[BLYP] orthorhombic lithium metagermanate (#36) (remark: the highest polar mode's): transverse optical phonon frequency at the Γ point = 745 1/cm
[r2SCAN0] hexagonal SrIn2As2 (#194): isotropic shear modulus = 36.2 GPa, polycrystalline elastic modulus E = 89.0 GPa, aggregate Poisson's ratio = 0.227, elastic constant C11 = 106 GPa, elastic constant C12 = 29.8 GPa, elastic constant C13 = 29.0 GPa
[r2SCAN+rVV10] spinel ZnFe2O4 (Fd-3m): m_spin(Fe) = 3.89 μB, m_spin(O) = 0.10 μB [experimental value: ordered moment 4 μB (spinel, for Fe, extrapolated to 0 K)]
[HSE06+D3] BaV2O6·H2O (P212121): calculated minimum direct band gap = 4.91 eV
[r2SCAN+D4] alpha-Fe2O3 (R-3c): isotropic shear modulus = 88.6 GPa, polycrystalline elastic modulus E = 234 GPa, aggregate Poisson's ratio = 0.322, elastic constant C11 = 366 GPa, elastic constant C12 = 181 GPa, elastic constant C13 = 145 GPa [experimental value: shear modulus 91 GPa (hematite, 298 K, isotropic average), Young's modulus 200 GPa (hematite, approximate), Poisson's ratio 0.27 (hematite, approximate), C11 355.9 GPa (single crystal, 298 K, ultrasonic)]
[r2SCAN+D4] orthorhombic tantalum(V) nitride (#63): calculated minimum direct band gap = 1.84 eV
[MS2] Heusler Ru2TiSn: calculated minimum direct band gap = 0.46 eV
[BLYP] cubic MnIrSn (#216): m_spin(Mn) = 3.56 μB
[r2SCAN+D3] corundum-type Ti2O3 (R-3c): magnetization M = 0.0 μB per atom
[r2SCAN+D3] ilmenite iron(II) titanate (#148): magnetization M = 0.8 μB per atom
[revPBE] wolframite-type indium niobate: elastic constant C33 = 255 GPa, elastic constant C44 = 60.7 GPa, elastic constant C66 = 35.4 GPa
[PBEsol] monoclinic CsBa2SnS4Cl (#14): cell volume per atom = 30 A^3/atom [experimental value: volume 30.44 Å³/atom (153 K, diffraction)]